MACE-MPA-0 (machine-learned potential) predicts that Hf2Ir intermetallic (space group I4/mcm) has a ΔH_f of -0.70 eV atom⁻¹.
DFT (PBEsol) gives ordered Cd0.5Zn0.5O (space group I4_1/amd) a ΔH_f of -1.19 eV atom⁻¹.
revTPSS gives titanium monotelluride (space group P-6m2) a ΔH_f of -0.74 eV atom⁻¹.
HSE06 hybrid DFT gives Sr2WO5 (strontium tungsten oxide) (space group C2/c) a ΔH_f of -2.70 eV atom⁻¹.
HSE06 hybrid DFT gives Cu2InSnSb2 (copper indium tin antimonide) (space group R3m) a ΔH_f of 0.05 eV atom⁻¹.
TM gives Ca2OTe (space group I-42d) a ΔH_f of -2.19 eV atom⁻¹.
rVV10 predicts that RbHI2 (space group C2/c) has a ΔH_f of -0.96 eV atom⁻¹.
DFT (PBEsol) gives Ca6SeTe3S2 (space group C2) a ΔH_f of -1.87 eV atom⁻¹.
HSE06 hybrid DFT predicts that NbCu2 intermetallic (space group I4/mmm) has a ΔH_f of 0.13 eV atom⁻¹.
HSE06 hybrid DFT gives Sn2Te3 (space group R-3m) (remark: doubtful: it includes the strain energy of another functional's geometry) a ΔH_f of -0.19 eV atom⁻¹.
PET-OMAD-S (machine-learned potential) gives WNbGe2Si2 (space group P4mm) a ΔH_f of -0.35 eV atom⁻¹.
GAM gives ordered Sn2ZnS1.5Se1.5 (space group P3m1) a ΔH_f of -0.35 eV atom⁻¹.
SevenNet-l3i5 (machine-learned potential) gives SrHgF4 (strontium mercury fluoride) (space group P4/mmm) (SL with (m, n) = (1, 1)) a ΔH_f of -2.72 eV atom⁻¹.
HSE06 hybrid DFT predicts that Al4GaN2P3 (space group I-4m2) has a ΔH_f of -0.71 eV atom⁻¹.
MACE-MPA-0 (machine-learned potential) gives ordered Ba0.5Sr0.5CaOSe (space group P3m1) a ΔH_f of -2.32 eV atom⁻¹.
PET-MAD-S 1.6 (machine-learned potential) gives TaCu3 (space group Fm-3m) a ΔH_f of 0.12 eV atom⁻¹.
OFR2 gives Mg2Zr2Li (space group I4/mmm) a ΔH_f of 0.17 eV atom⁻¹.
optB88-vdW predicts that NbWMo2Si8 (space group Pmmm) has a ΔH_f of -0.23 eV atom⁻¹.
WC gives Ba3Mg3Sb2AsH3 (space group R3) a ΔH_f of -0.79 eV atom⁻¹.
MACE-MPA-0 (machine-learned potential) predicts that Y2NiMg intermetallic (space group P4/mmm) has a ΔH_f of -0.24 eV atom⁻¹.
AM05 predicts that Mn5Hg3S8 (space group P3m1) (remark: not the ground state; doubtful: it includes the strain energy of another functional's geometry) has a ΔH_f of -0.23 eV atom⁻¹.
r²SCAN+D4 gives ordered In0.5Ga0.5S (space group R3m) (remark: doubtful: it includes the strain energy of another functional's geometry) a ΔH_f of -0.75 eV atom⁻¹.
r2SCAN meta-GGA gives LaY4LiS8 (lanthanum yttrium lithium sulfide) (space group I-4) a ΔH_f of -2.33 eV atom⁻¹.
HSE06+D3(BJ) gives Te4Sb3AsI4 (space group Cm) a ΔH_f of -0.35 eV atom⁻¹.
PET-OMat-S (machine-learned potential) gives YIr4In intermetallic (space group F-43m) a ΔH_f of -0.39 eV atom⁻¹.
OFR2 gives W10CuAg (space group Immm) (remark: doubtful: it includes the strain energy of another functional's geometry) a ΔH_f of 0.38 eV atom⁻¹.
PET-OMat-S+D3(BJ) (machine-learned potential) gives Sb3GaSe2S2Te2 (space group Cm) a ΔH_f of -0.28 eV atom⁻¹.
PET-OMat-S (machine-learned potential) predicts that NaLiCa2AsP (space group Pm) (2 + 2 superlattice) has a ΔH_f of -0.90 eV atom⁻¹.
SCAN predicts that GeSSe (space group P-3m1) (remark: doubtful: it includes the strain energy of another functional's geometry) has a ΔH_f of -0.19 eV atom⁻¹.
RPA@r²SCAN predicts that Nb2Ti2CN3 (space group Pm) has a ΔH_f of -1.03 eV atom⁻¹.
DFT-LDA gives CoPt intermetallic (space group P4/nmm) a ΔH_f of -0.02 eV atom⁻¹. Measurements on CoPt (P4/mmm) find a formation enthalpy of -25 kJ/mol (thermochemical compilation).
DFT (PBEsol) gives Ga2InBP4 (space group R3m) a ΔH_f of -0.12 eV atom⁻¹.